Within PBEsol, orthorhombic Mo<sub>3</sub>Nb<sub>4</sub>Ru in Pmmm, No. 47 (+1% biaxial strain in the (001) plane) is found to have a volume per atom of 16.2 Å3/atom.

rhombohedral COSe in R3m, No. 160 was studied in SevenNet-l3i5+D3(BJ) (machine-learned potential), where its volume per atom equals 26.6 Å3/atom.

Within MS1, cubic F<sub>6</sub>MoNaTl<sub>2</sub> in Fm-3m, No. 225 is found to have a volume per atom of 16.3 Å3/atom. Measurements on F6MoNaTl2 (Fm-3m) find a volume of 16.17 Å³/atom (diffraction).

La3InN2 in P63/mmc was studied in r²SCAN, where its volume per atom equals 23.4 Å3/atom.

Within r²SCAN, orthorhombic CoFe<sub>3</sub>Mn<sub>2</sub>Pt<sub>2</sub> in Pmm2, No. 25 (remark: doubtful: it relaxed to a cell whose proportions differ from the given one's by over 8%) is found to have a volume per atom of 13.5 Å3/atom.

Within r²SCAN, monoclinic N<sub>5</sub>RuZr<sub>5</sub> in C2/m, No. 12 (-1.5% uniaxial strain along [100]) is found to have a volume per atom of 12.8 Å3/atom.

tetragonal ordered SrZn<sub>2</sub>Ge<sub>0.5</sub>Si<sub>1.5</sub> in P-4m2, No. 115 (+1% biaxial strain in the (001) plane) was studied in OFR2, where its volume per atom equals 19.3 Å3/atom.

Within PBEsol, cubic HfMnNiRh in F-43m, No. 216 is found to have a volume per atom of 14.5 Å3/atom.